First-principles data

Task: estimate the LDA result for TaNbO2I4 [No. 8] (remark: doubtful: it includes the strain energy of another functional's geometry).
Answer: TaOI2–NbOI2 mixing energy (C2/m endmembers as reference) -1.391 meV atom⁻¹

Measurements on MgSe (P63mc) find a = 4.145, c = 6.723 Å (hexagonal). Measurements on MgSe (rock salt, Fm-3m) find a density of 4.21 g/cm³.
Task: estimate the r²SCAN result for wurtzite MgSe [No. 186].
Answer: cell parameter a 4.216 Å, unit-cell parameter c 6.805 Å, calculated density 3.274 g/cm³, mean nearest-neighbor separation 2.570 Å, shortest Mg–neighbor distance in the first coordination shell 2.570 Å and longest Mg–neighbour distance in the first coordination sphere 2.577 Å

Q: What does PET-OMat-S (machine-learned potential) give for YZn3Ru2 [No. 65]?
A: The B0 is 117 GPa.

Task: estimate the vdW-DF-cx result for SrMg5N2Sb2 [No. 139] (remark: doubtful: it includes the strain energy of another functional's geometry).
Answer: formation energy from the elements -0.82 eV per atom

Task: estimate the HSE06 result for SrMg2SnSi [I4mm] (remark: doubtful).
Answer: DOS near EF (about ±0.2 eV) 0.223 states/eV per atom

Task: estimate the PBEsol result for BaPb2Br5Cl [No. 8].
Answer: CBM effective mass 0.73 m_0

Task: estimate the LDA result for Hf3BN2 [Immm] (-2.25% biaxial strain in the (001) plane).
Answer: DOS near EF (about ±0.2 eV) 0.255 states/eV per atom, total energy per atom referenced to zero strain 22.03 meV atom⁻¹ and mean in-plane stress σ∥ (positive = tensile) -13.57 GPa

Task: estimate the r²SCAN result for Ca3Y [No. 221] (remark: without LO-TO splitting).
Answer: highest optical phonon frequency at Γ 179 1/cm

Task: estimate the HSE06 result for CsAuF6 [No. 148] (-3% biaxial strain in the (10-10) plane, other dimensions held).
Answer: calculated minimum direct band gap 4.506 eV

Task: estimate the HSE06 result for AgFe2IO6 [R3].
Answer: net magnetic moment μ 0.00 μ_B/atom

Task: estimate the PBEsol result for NaCaAsO4 [No. 82] (remark: doubtful: two programs disagree under PBEsol).
Answer: mh* (harmonic average over directions) 6.639 m_0

Experiment gives MgS (Fm-3m) a volume of 17.61 Å³/atom (diffraction).
Task: estimate the LDA result for rock-salt MgS [Fm-3m].
Answer: atomic volume 17.1 Å³/atom

Task: estimate the HSE12s result for Rb2PdF5 [P4/mmm] (at 7.5 GPa).
Answer: calculated Eg 0.00 eV

Q: What does TM give for RbNaPtC2 [No. 156] (remark: doubtful)?
A: The mh* (harmonic average over directions) is 0.516 m_0.

In the lab, Sr2Cr3As2O2 (I4/mmm) at ambient pressure shows an ordered moment of 2.19 μB (for Cr, 4 K, neutron powder diffraction).
Q: What does HISS give for Sr2Cr3As2O2 [No. 119] (at 4 GPa)?
A: The DOS near EF (about ±0.2 eV) is 0.193 states/eV per atom, the spin polarization near EF is 2.95 % and the maximum local spin moment is 3.813 Bohr magnetons.

Task: estimate the MACE-MPA-0 (machine-learned potential) result for Au2ZnGa2 [No. 164] (remark: without LO-TO splitting).
Answer: highest optical phonon frequency at Γ 156 1/cm

Task: estimate the r²SCAN result for Sn2Ge2SSe3 [No. 160] (-1.5% uniaxial strain along [11-20]) (remark: without LO-TO splitting).
Answer: highest optical phonon frequency at Γ 245 1/cm

Measurements on Ni0.5Pt0.5 (alloy, Fm-3m) find an ordered moment of 0.28 μB (for Ni, magnetic diffuse neutron scattering).
Task: estimate the r²SCAN result for NiPt [R-3m].
Answer: DOS near EF (about ±0.2 eV) 0.618 states/eV per atom, mean magnitude of the group velocity on the Fermi surface 5.454 10⁵ m/s, spin polarization near EF -42.61 % and maximum local spin moment 0.984 Bohr magnetons

When unstrained CuInSe2 (I-42d) is measured, the volume is 24.24 Å³/atom (diffraction).
Task: estimate the LDA result for CuInSe2 [No. 115] (+1.5% biaxial strain in the (001) plane).
Answer: atomic volume 24.3 Å³/atom

When MnO (rhombohedrally distorted rock salt, type-II antiferromagnetic, Fm-3m) is measured, the highest zone-centre phonon is 293.6 cm⁻¹ (single crystal, 4.3 K, inelastic neutron scattering).
Q: What does r²SCAN give for MnO [No. 186] (remark: not the ground state; without LO-TO splitting)?
A: The highest optical phonon frequency at Γ is 471 1/cm.

Q: What does r²SCAN give for Cs2MgGeTe4 [I-42m]?
A: The formation energy from the elements is -0.88 eV per atom.

Q: What does HSE06 give for InGaB2P4 [No. 38]?
A: The formation energy from the elements is -0.10 eV per atom.

Q: What does HSE06 give for Sn2P2Te5 [No. 164] (remark: doubtful)?
A: The calculated minimum direct band gap is 0.189 eV.

Task: estimate the PBEsol result for LuTaS4 [No. 15] (+1% uniaxial strain along [001]) (remark: without LO-TO splitting).
Answer: highest optical phonon frequency at Γ 431 1/cm